Simulation summary

rhombohedral tetracesium lead hexabromide by LAK => calculated least direct gap 4.35 eV; vs measured: optical gap = 3.94 eV (single crystal, 295 K, optical absorption)
orthorhombic ruthenium sesquisilicide by vdW-DF3-opt2 => calculated least direct gap 0.54 eV; vs measured: band gap = 0.7 eV (orthorhombic, resistivity vs temperature)
TlInP2Se6 (P-1, triclinic) by r²SCAN, corrected for spin-orbit coupling => calculated least direct gap 1.91 eV
8H hexagonal perovskite LiBa4Ta3O12 by PBE0 => calculated least direct gap 5.49 eV
Ba3GeS5 (Pnma, orthorhombic) by PBE0 => calculated least direct gap 4.04 eV; vs measured: band gap = 3.0 eV (orthorhombic, single crystal)
half-Heusler YNiSb, with r2SCAN cell and atomic positions by DFT-HSE06 => calculated least direct gap 1.50 eV
zircon dysprosium vanadate by PBE0 (remark: 4f levels left out) => calculated least direct gap 5.36 eV; vs measured: band gap = 3.65 eV (powder, diffuse reflectance)
iron trigallide (P42/mnm, tetragonal) by DFT-r2SCAN => calculated least direct gap 0.89 eV
CsErZnTe3 (Cmcm, orthorhombic), r2SCAN+rVV10 optimized structure by DD-RSH-CAM (remark: 4f levels left out) => calculated least direct gap 2.50 eV; vs measured: band gap = 2.12 eV (orthorhombic, approximate)
hexagonal La2O2S (P-3m1) by DFT-HSE06 => calculated least direct gap 4.42 eV
BaLa2In2S7 (Pbam, orthorhombic) by DFT-HSE06 => calculated least direct gap 2.27 eV
cubic barium fluoride by LAK => calculated least direct gap 7.03 eV; vs measured: smallest direct gap = 11.0 eV (fluorite, single crystal, Γ15-Γ1 interband transition, above exciton peak, reflection spectra)
SrBi2O6 (P-31m) by DFT-HSE06 => calculated least direct gap 3.02 eV
Bi7O5F11 (C2, monoclinic), with r2SCAN cell and atomic positions by DFT-HSE06 (remark: it relaxed far from the starting structure) => calculated least direct gap 5.31 eV; vs measured: band gap = 4.05 eV (UV-vis diffuse reflectance)
aluminum tungstate (Pbcn, orthorhombic) by HSEsol => calculated least direct gap 6.28 eV
CASN (Cc, monoclinic), with r2SCAN cell and atomic positions by G₀W₀@PBE => calculated least direct gap 5.45 eV; vs measured: CaAlSiN3 (alloy, Cmc21): band gap = 5.0 eV
strontium thiogallate (Fddd, orthorhombic), with r2SCAN cell and atomic positions by G₀W₀@r²SCAN, plus r²SCAN's shift by spin-orbit coupling => calculated least direct gap 4.66 eV
strontium yttrium niobate (P21/c, monoclinic) by HSEsol => calculated least direct gap 4.98 eV; vs measured: band gap = 3.9 eV (powder, diffuse reflectance)
GdAlO3 perovskite (Pnma) by HSE06+D3 => calculated least direct gap 6.87 eV; vs measured: optical gap = 7.08 eV (host exciton energy)
zinc-blende aluminum arsenide (F-43m, cubic), with r2SCAN cell and atomic positions by G₀W₀@r²SCAN, plus r²SCAN's shift by spin-orbit coupling => calculated least direct gap 3.10 eV; vs measured: smallest direct gap = 3.02 eV (zincblende, 300 K)
B1 barium oxide, with r2SCAN cell and atomic positions by DD-RSH-CAM with spin-orbit coupling => calculated least direct gap 4.55 eV; vs measured: smallest direct gap = 3.98 eV (NaCl type, single crystal, 2 K, direct gap at X point)
BaGa4Se7 (Pc), on the r2SCAN+rVV10 structure by CAM-B3LYP => calculated least direct gap 5.14 eV; vs measured: band gap = 2.73 eV
antifluorite sodium selenide by DFT-PBE => calculated least direct gap 2.01 eV
K2Te (Fm-3m) by HSEsol => calculated least direct gap 2.99 eV